DFT results

InAl5N6 in #157 / B3LYP / computed band gap: 4.89 eV
PbHfO3 in #160, under biaxial strain of -2.25% in the (0001) plane, other dimensions fixed / hybrid DFT (HSE06) / computed band gap: 4.07 eV [experiment: unstrained PbHfO3 (perovskite, Pbam): band gap 3.4 eV (optical measurement)]
Mg2Hg2S2SeTe in #8 / HISS / computed band gap: 1.26 eV
Sc3Bi2Se in #12 / DFT (LDA) / computed band gap: 0.00 eV
Pt2As in #71, same cell size and shape as Ni2As / HSEsol / computed band gap: 0.00 eV
SrTiF6 in #225, same cell size and shape as SrGeF6 / DFT-PBEsol / computed band gap: 5.04 eV
Gd2B in R-3m / HSE03 / computed band gap: 0.00 eV
TiGe2O6 in #162 / r2SCANh / computed band gap: 3.45 eV
Ba2ZnCuAl6 in R-3m / HISS / computed band gap: 0.00 eV
PdNiIn2 in Fm-3m / HSE12s / computed band gap: 0.00 eV
VFe3 in #221 / GW (G0W0 from PBE) (remark: doubtful) / computed band gap: 0.00 eV
CdIrF6 in #148 / HISS (remark: doubtful) / computed band gap: 3.33 eV
CaAgSeCl in #166, under biaxial strain of +3% in the (0001) plane, other dimensions fixed / revPBE0 / computed band gap: 3.33 eV
ScPdNi4 in #216, -1.5% uniaxial deformation along [110] / DFT-PBEsol / computed band gap: 0.00 eV
15R-ZnS, (0001) in-plane biaxial strain of +1.6% / r2SCANh / computed band gap: 3.31 eV [experiment: unstrained ZnS (phase not stated): band gap 3.7 eV (bulk)]
CdAl2GeSbAs3 in #8 / DFT-PBEsol / computed band gap: 0.59 eV